A silicon atom occupying an arsenic lattice site in orthorhombic AlAs2B2P in Imm2 (sublattice concentration 1/18) was studied in DFT-LDA, where its calculated maximum gap around the Fermi energy equals 0.444 eV and its calculated energy of the lowest unoccupied state relative to the highest occupied state equals 0.000 eV.
Within HSE12s, As substituting for Sb in RaCdSbF in P4/nmm (1 in 8) is found to have a calculated maximum gap around the Fermi energy of 0.832 eV and a calculated energy of the lowest unoccupied state relative to the highest occupied state of 0.832 eV.
Within r²SCAN, a neutral Ga vacancy (site 5 of 6) in InGa6P2As5 in Imm2 (28-atom cell) is found to have a calculated maximum gap around the Fermi energy of 0.816 eV and a calculated energy of the lowest unoccupied state relative to the highest occupied state of 0.000 eV.
Within HSE, orthorhombic ordered Li2MnBr3.5Cl0.5 in Imm2 (long dopant–dopant distance) is found to have a calculated maximum gap around the Fermi energy of 4.421 eV, a calculated energy of the lowest unoccupied state relative to the highest occupied state of 4.421 eV, a M_tot per cell of 20 μB, a maximum spin magnetic moment on a single atom of 4.651 μB and an energy change ΔE on forming the pair from isolated defects of 0.000 eV.
In the lab, undoped TeO2 (P41212) shows a band gap of 3.58 eV (powder, 295 K, diffuse reflectance). Within r2SCAN0, As substituting for O (next to 1 Te) in gamma-TeO2 in P212121 (1 in 16) is found to have a calculated maximum gap around the Fermi energy of 2.493 eV, a calculated energy of the lowest unoccupied state relative to the highest occupied state of 2.493 eV, a M_tot per cell of 1 μB and a maximum spin magnetic moment on a single atom of 0.424 μB.
Measurements on undoped BaGe2 (orthorhombic, Pnma) find a band gap of 1.0 eV. A tin atom occupying a germanium lattice site (site 3 of 3) in orthorhombic barium digermanide (sublattice concentration 1/32) was studied in DSH, where its calculated maximum gap around the Fermi energy equals 1.069 eV and its calculated energy of the lowest unoccupied state relative to the highest occupied state equals 1.069 eV.
A neutral arsenic-on-phosphorus antisite in hexagonal As2Ca3P in P-62m (36 atoms/cell) was studied in Hartree-Fock, where its calculated maximum gap around the Fermi energy equals 6.087 eV and its calculated energy of the lowest unoccupied state relative to the highest occupied state equals 6.087 eV.
Within DD-r2SCANH, CdI2-type silicon disulfide in P-3m1 is found to have a calculated maximum gap around the Fermi energy of 2.606 eV and a calculated energy of the lowest unoccupied state relative to the highest occupied state of 2.606 eV.
Within r²SCAN, a cadmium atom occupying a lithium lattice site in tetragonal lithium iron chloride LiFeCl4 in I-4 (sublattice concentration 1/5) is found to have a calculated maximum gap around the Fermi energy of 1.800 eV and a calculated energy of the lowest unoccupied state relative to the highest occupied state of 0.036 eV.
Within MVS, a neutral Pb interstitial in Pb3SSe2 in P-1 (24-atom cell) is found to have a calculated maximum gap around the Fermi energy of 0.267 eV and a calculated energy of the lowest unoccupied state relative to the highest occupied state of 0.267 eV.
A sulfur atom occupying an oxygen lattice site (site 1 of 3) in tetragonal Ba2CuO7Si2 in P-421m (sublattice concentration 1/28) was studied in HSE (remark: doubtful), where its calculated maximum gap around the Fermi energy equals 3.360 eV.
Within HSE, Cd substituting for In in InNbO4 in C2/m (1 in 6) (remark: doubtful: the run may have ended in a false, metastable or unconverged electronic or spin state) is found to have a calculated maximum gap around the Fermi energy of 4.892 eV and a calculated energy of the lowest unoccupied state relative to the highest occupied state of 0.000 eV.
A neutral vacant oxygen site (site 2 of 2) in rhombohedral yttrium lutetium scandium oxide YLuSc2O6 in R3 (40 atoms/cell) was studied in GGA-PBEsol, where its calculated maximum gap around the Fermi energy equals 2.894 eV and its calculated energy of the lowest unoccupied state relative to the highest occupied state equals 1.213 eV.
A lead atom occupying a strontium lattice site in trigonal strontium silver sulfide SrAg2S2 in P-3m1 (sublattice concentration 1/9) was studied in DFT-LDA, where its calculated maximum gap around the Fermi energy equals 0.851 eV and its calculated energy of the lowest unoccupied state relative to the highest occupied state equals 0.851 eV.
Within r2SCAN0, an erbium atom occupying an indium lattice site in delafossite copper indium oxide (sublattice concentration 1/7) (remark: doubtful) is found to have a calculated maximum gap around the Fermi energy of 2.922 eV and a calculated energy of the lowest unoccupied state relative to the highest occupied state of 2.922 eV.
orthorhombic Al4CO4 (aluminum tetraoxycarbide) in Cmc21 was studied in r2SCANh, where its calculated maximum gap around the Fermi energy equals 5.049 eV and its calculated energy of the lowest unoccupied state relative to the highest occupied state equals 5.049 eV.